r2SCAN meta-GGA gives Li3ReN3 (P21/c) an average volume per atom of 11.6 Å³/atom.
In experiments on ScTe (P63/mmc), the volume is 24.71 Å³/atom (293 K, diffraction). r2SCAN+rVV10 predicts that ScTe (P63/mmc) has an average volume per atom of 25.1 Å³/atom.
r2SCAN+rVV10 gives Nb3Mo7 (C2/m) an average volume per atom of 16.1 Å³/atom.
When LaBN2 (P-1) is measured, the volume is 12.64 Å³/atom (diffraction). r2SCAN meta-GGA predicts that LaBN2 (P-1) has an average volume per atom of 12.8 Å³/atom.